First-principles data

Lu2InGaO6 (P-3m1) by GGA-PBE => formation energy per atom -2.42 eV/atom
TiSSe, nanosheet by rSCAN => density of states within about 0.2 eV of the Fermi energy 0.208 states/eV per atom
RbF (F-43m) by SevenNet-0 (machine-learned potential) => bulk modulus B 21 GPa [measured: RbF (Fm-3m): bulk modulus 26.7 GPa (ultrasonic)]
berlinite (AlPO4) (P3221) by GGA-PBEsol => lowest Γ-point phonon frequency excluding acoustic modes (imaginary reported as negative) 43.70 cm^-1, mean clamped-ion dielectric constant 2.408, n_avg (long-wavelength limit, mean over directions) 1.552, optical anisotropy Δn (n_e − n_o) 0.010 [measured: electronic permittivity 2.32 (in the basal plane, optical value quoted from Weber's handbook), refractive index 1.524 (berlinite, at 589 nm)]
hcp Ir (#194), (0001) plane strained biaxially by +2% by DFT-LDA (remark: doubtful) => mean Fermi velocity ⟨v_F⟩ 4.970 10⁵ m/s, E_strain 23.27 meV per atom
tetragonal potassium mercury oxide (K2HgO2) (#139), +1% [110] uniaxial strain by GGA-PBEsol => lowest Γ-point phonon frequency excluding acoustic modes (imaginary reported as negative) 80.08 cm^-1, mean clamped-ion dielectric constant 3.151, n_avg (long-wavelength limit, mean over directions) 1.775
monoclinic intermetallic Fe3Pd5 (#6) by MACE-MPA-0 (machine-learned potential) => volume 14.5 A^3/atom
orthorhombic nickel germanide (NiGe2) (#64) by revTPSS (remark: doubtful: it includes the strain energy of another functional's geometry) => formation energy per atom -0.27 eV/atom